First-principles data

MACE-MPA-0 (machine-learned potential) gives SmAs2O4Br (P4/mmm) a lowest q = 0 optical phonon frequency ν_opt (minus sign if imaginary) of -252.6 cm^-1.

SevenNet-l3i5 (machine-learned potential) gives HgSn2ZnS4 (C2/m) a lowest q = 0 optical phonon frequency ν_opt (minus sign if imaginary) of -72.51 cm^-1.

DFT (PBEsol) predicts that the Ti-Pt-Zn compound Ti3PtZn2 (P-3m1) has a lowest q = 0 optical phonon frequency ν_opt (minus sign if imaginary) of 42.37 cm^-1.

PET-OMat-S (machine-learned potential) gives the Mg-La-Ag-Al compound MgLaAg2Al (I-4m2) a lowest q = 0 optical phonon frequency ν_opt (minus sign if imaginary) of 74.17 cm^-1.

r2SCAN meta-GGA predicts that AgMgBO3 (P-1) has a lowest q = 0 optical phonon frequency ν_opt (minus sign if imaginary) of 77.13 cm^-1, an orientationally averaged electronic relative permittivity ε_r,∞ of 3.580 and a directionally averaged long-wavelength refractive index of 1.892.

DFT (PBEsol) predicts that lutetium oxide (Lu2O3) (Pnma) has a lowest q = 0 optical phonon frequency ν_opt (minus sign if imaginary) of 57.17 cm^-1, an orientationally averaged electronic relative permittivity ε_r,∞ of 5.000 and a directionally averaged long-wavelength refractive index of 2.236. In experiments on Lu2O3 (Ia-3), the electronic permittivity is 4 and the refractive index is 1.93 (ceramic, at 532 nm).

DFT (PBEsol) predicts that the Ti-Ni compound TiNi5 (Cmmm) (-1% [001] uniaxial strain) has a lowest q = 0 optical phonon frequency ν_opt (minus sign if imaginary) of 181.8 cm^-1.

DFT (PBEsol) gives the Ta-Co-Zn compound TaCo3Zn2 (P4/mmm) a lowest q = 0 optical phonon frequency ν_opt (minus sign if imaginary) of 103.0 cm^-1.

r2SCAN meta-GGA gives the Pt-Pd compound PtPd3 (Pm-3m) (with the lattice vectors of PtNi3) a lowest q = 0 optical phonon frequency ν_opt (minus sign if imaginary) of 217.3 cm^-1.

r2SCAN meta-GGA gives potassium uranium oxide (K2UO4) (I4/mmm) a lowest q = 0 optical phonon frequency ν_opt (minus sign if imaginary) of 99.66 cm^-1, an orientationally averaged electronic relative permittivity ε_r,∞ of 3.562, a directionally averaged long-wavelength refractive index of 1.887 and a birefringence Δn (n_e − n_o) of -0.245.

DFT (PBEsol) predicts that Cu2CdIn2Se3S2 (Cm) has a lowest q = 0 optical phonon frequency ν_opt (minus sign if imaginary) of 36.31 cm^-1.

rVV10 gives SiSSe (C2/m) (at 1 GPa) a lowest q = 0 optical phonon frequency ν_opt (minus sign if imaginary) of 75.01 cm^-1.

PET-OMat-S (machine-learned potential) predicts that the Ti-W-Al compound Ti2WAl9 (Fmmm) has a lowest q = 0 optical phonon frequency ν_opt (minus sign if imaginary) of 114.5 cm^-1.

DFT (PBEsol) gives copper aluminum telluride (CuAlTe2) (I-42d) ((100)-plane biaxial strain: +3%, cell clamped out of plane) a lowest q = 0 optical phonon frequency ν_opt (minus sign if imaginary) of 61.87 cm^-1.

SG4 gives A15 Cr3Ge (under biaxial strain of -3% in the (001) plane) a lowest q = 0 optical phonon frequency ν_opt (minus sign if imaginary) of 159.1 cm^-1.

r2SCAN meta-GGA predicts that Mg5Se4Te (R3m) has a lowest q = 0 optical phonon frequency ν_opt (minus sign if imaginary) of 31.79 cm^-1.

SevenNet-0 (machine-learned potential) gives Pd3Au (I4/mmm) a lowest q = 0 optical phonon frequency ν_opt (minus sign if imaginary) of 88.05 cm^-1.

HSE06 hybrid DFT gives FeZn5 (R32) (remark: not the ground state) a lowest q = 0 optical phonon frequency ν_opt (minus sign if imaginary) of -239.9 cm^-1.

PET-MAD-S 1.6 (machine-learned potential) predicts that the Mg-Zn-Ag compound Mg3ZnAg2 (P4/mmm) has a lowest q = 0 optical phonon frequency ν_opt (minus sign if imaginary) of 80.75 cm^-1.

MACE-MPA-0 (machine-learned potential) predicts that the Li-Pt compound Li5Pt (P-62m) has a lowest q = 0 optical phonon frequency ν_opt (minus sign if imaginary) of 126.1 cm^-1.

PET-OMat-S (machine-learned potential) predicts that In4P2AsSb (P3m1) has a lowest q = 0 optical phonon frequency ν_opt (minus sign if imaginary) of 30.79 cm^-1.

DFT (PBEsol) gives GaMoO4F (P4/nmm) a lowest q = 0 optical phonon frequency ν_opt (minus sign if imaginary) of -69.97 cm^-1, an orientationally averaged electronic relative permittivity ε_r,∞ of 3.532, a directionally averaged long-wavelength refractive index of 1.879 and a birefringence Δn (n_e − n_o) of -0.169.

DFT (PBEsol) predicts that HfZrCSi (Pmn21) has a lowest q = 0 optical phonon frequency ν_opt (minus sign if imaginary) of 82.60 cm^-1.

DFT (PBEsol) gives SrHgAsH (P3m1) a lowest q = 0 optical phonon frequency ν_opt (minus sign if imaginary) of 87.57 cm^-1.

r2SCAN meta-GGA gives Ta2CrMn2Fe (C2/m) (remark: doubtful) a lowest q = 0 optical phonon frequency ν_opt (minus sign if imaginary) of 140.2 cm^-1.

rVV10 predicts that WMo2S2Se4 (Cm) has a lowest q = 0 optical phonon frequency ν_opt (minus sign if imaginary) of 89.41 cm^-1.

r2SCAN meta-GGA predicts that CdZn5S4Se2 (P3m1) (with the lattice vectors of MgZn5S4Se2) has a lowest q = 0 optical phonon frequency ν_opt (minus sign if imaginary) of 28.31 cm^-1, an orientationally averaged electronic relative permittivity ε_r,∞ of 5.806 and a directionally averaged long-wavelength refractive index of 2.410.

r2SCAN meta-GGA predicts that WMoIrCo (Pmmm) (+2.4% biaxial strain in the (001) plane, other dimensions held) has a lowest q = 0 optical phonon frequency ν_opt (minus sign if imaginary) of 107.0 cm^-1.

r2SCAN meta-GGA gives thortveitite (Sc2Si2O7) (C2/m) a lowest q = 0 optical phonon frequency ν_opt (minus sign if imaginary) of 139.4 cm^-1, a Tr(κ_L)/3 at room temperature of 10.28 W m-1 K-1 and an average lattice thermal conductivity of the isotopically pure crystal at room temperature of 10.30 W m-1 K-1. When it is measured, the thermal conductivity is 9.3 W/(m K) (polycrystal, 295 K, steady-state thermoreflectance).

DFT (PBEsol) predicts that the Sc-Zr-Al compound ScZrAl (I4mm) has a lowest q = 0 optical phonon frequency ν_opt (minus sign if imaginary) of 175.4 cm^-1.

MACE-MPA-0+D3(BJ) (machine-learned potential) predicts that scandium indium nitride (ScInN2) (P4/nmm) has a lowest q = 0 optical phonon frequency ν_opt (minus sign if imaginary) of 105.3 cm^-1.

r2SCAN meta-GGA gives BaAs2B2O7 (R32) (with the lattice vectors of BaSb2B2O7) (remark: doubtful) a lowest q = 0 optical phonon frequency ν_opt (minus sign if imaginary) of 49.61 cm^-1, an orientationally averaged electronic relative permittivity ε_r,∞ of 3.327, a directionally averaged long-wavelength refractive index of 1.824 and a birefringence Δn (n_e − n_o) of -0.138.